| formula | space group | functional | V/N [A^3/atom] | experiment |
|---|---|---|---|---|
| FeGaSb2 | I-42d, No. 122 | DFT (r2SCAN) | 28.0 | - |
| zinc hydroxide fluoride | Pnma, No. 62 | DFT (r2SCAN) | 9.3 | volume 9.38 Å³/atom (diffraction) |
| Tl2Si2S5 | I-4, No. 82 | DFT (r2SCAN) | 30.5 | - |
| CaBe2N2 | I4/mcm, No. 140 | r2SCAN+rVV10 | 10.4 | volume 10.64 Å³/atom (diffraction) |
| Hg3IBr5 | P31m, No. 157 | r2SCAN+rVV10 | 30.5 | - |
| ZrBeSi | P63/mmc, No. 194 | DFT-PBE | 14.6 | - |
| Hg4CdS5 | C2 | DFT (r2SCAN) | 24.9 | - |
| sodium orthothioborate | Cc, No. 9 | DFT-PBE | 22.9 | Na3BS3 (C2/c): volume 20.90 Å³/atom (diffraction) |
| V2CoRu | Fm-3m | DFT (LDA) | 12.1 | - |
| TaMoCo3Si | P63mc, No. 186 | DFT (r2SCAN) | 12.2 | - |
| NaAl2I7 | Fdd2, No. 43 | DFT-PBE | 74.0 | - |
| Fr2BiNpO6 | Fm-3m, No. 225 | DFT (r2SCAN) | 17.9 | - |
| TlAgSe | P63/mmc, No. 194 | r2SCAN+rVV10 | 25.6 | TlAgSe (Pnma): volume 25.11 Å³/atom (diffraction) |
| elpasolite Cs2KInF6 | - | PBE0 | 20.4 | - |
| W3CrB2 | Fmm2, No. 42 | DFT (r2SCAN) | 11.7 | - |
| ThTaN3 | R3c, No. 161 | DFT (r2SCAN) | 13.3 | - |
| Ti2NbCu | P4/nmm, No. 129 | r2SCAN+rVV10 | 15.7 | - |
| francium fluoride | Pm-3m, No. 221 | r2SCAN+U | 26.5 | - |
| MgFe3O2(PO4)2 | P21/c, No. 14 | r2SCAN+U | 11.1 | - |
| SrNiSi | P63/mmc, No. 194 | DFT (r2SCAN) | 21.5 | - |
| PtPb2 | Pa-3 | DFT (r2SCAN) | 25.9 | - |
| cobalt(IV) oxide | P-4m2, No. 115 | r2SCAN+U+rVV10 | 11.7 | CoO2 (Cm): volume 10.12 Å³/atom (diffraction) |
| sodium aluminum tetrafluoride | Cmcm, No. 63 | hybrid DFT (HSE06) | 12.0 | volume 11.86 Å³/atom (293 K, diffraction) |
| K2BeZnAs2 | Pmmn, No. 59 | r2SCAN+rVV10 | 24.0 | - |
| BaMgBi2 | Imm2, No. 44 | DFT (r2SCAN) | 34.9 | - |
| Ge2SbTe2 | R-3m, No. 166 | r2SCAN+D4 | 26.9 | - |
| Th3U2Sb4 | P63/mcm, No. 193 | r2SCAN+rVV10 | 28.2 | - |
| HfMoO4(TeO3) | P3m1, No. 156 | DFT (r2SCAN) | 14.8 | - |
| wurtzite-stannite Ag2HgSnS4 | - | r2SCAN+rVV10 | 24.3 | - |
| Sc2MnOs | Fm-3m, No. 225 | DFT (r2SCAN) | 17.5 | - |
| MnTaN2 | Cmcm, No. 63 | DFT (r2SCAN) | 10.4 | - |
| TlScCr2O8 | P-3m1 | DFT (r2SCAN) | 16.7 | - |